Simulation summary

formula, space group, measured, functional, volume [Å³ per atom]
B2 TiPt, Pm-3m, volume 16.26 Å³/atom (diffraction), DFT (r2SCAN), 15.8
diboron tetrafluoride, No. 14, volume 14.07 Å³/atom (diffraction), rev-vdW-DF2, 13.6
Ba3Nb4O12, Im-3m, -, DFT (r2SCAN), 14.0
Hg₁₂Mg, No. 204, -, DFT (r2SCAN), 24.9
AlSn₂Zr₅, No. 140, -, DFT-PBEsol, 21.1
Sc₆Se₅, No. 164, -, DFT (r2SCAN), 21.1
Al₂SnTe, No. 122, -, r2SCAN+rVV10, 30.0
ZnV4(PO4)6, P-1, -, r2SCAN+U, 11.5
Sc3Rh7P4, C2/m, -, r2SCAN+rVV10, 14.5
Ba2LuOsO6, Fm-3m, -, DFT (r2SCAN), 14.3
Ba3Ga3NbSi2O14, P321, -, r2SCANh, 14.2
CuPt-ordered GaAlAs2, R3m, -, HSEsol, 22.4
CdI2-type hafnium disulfide, -, -, r2SCAN+rVV10, 22.4
IrSbSm, No. 62, -, DFT (r2SCAN), 22.0
O₃SiSn, No. 13, -, r2SCAN+rVV10, 14.5
Sb₃Te₂, No. 166, -, vdW-DF3-opt2, 31.4
Mg4CdSe5, P3m1, -, DFT (r2SCAN), 26.7
TmCoGe, Pnma, -, DFT (r2SCAN), 17.0
Sr2La2MgTi3O12, P1, -, r2SCAN+rVV10, 12.0
Cu₂O₂Sr, No. 141, -, r2SCAN+rVV10, 14.3
Mg2Si, Fm-3m, volume 21.34 Å³/atom (diffraction), r2SCAN+rVV10, 21.1
AgInSnSe4, I-4, -, HSE06+D3, 26.7
ClIPtTe, No. 11, -, rev-vdW-DF2, 25.7
Ga₄S₈Sn, No. 160, -, HSEsol, 19.6
ScNi2Ge, Pnma, -, DFT (r2SCAN), 14.2
Ir₂MgSc₃, No. 123, -, DFT (r2SCAN), 19.4
La6ZnSi2, P-62m, -, revTPSS, 28.2
O₈TiZr₃, No. 42, -, r2SCAN+rVV10, 11.0
YCoC2, Amm2, -, DFT (r2SCAN), 11.9
InLi₅Sn, No. 160, -, r2SCAN+rVV10, 18.0
Ti2N2F, I4/mmm, -, DFT (r2SCAN), 10.5
Al₅Ba₅Pb, No. 187, -, DFT (r2SCAN), 32.8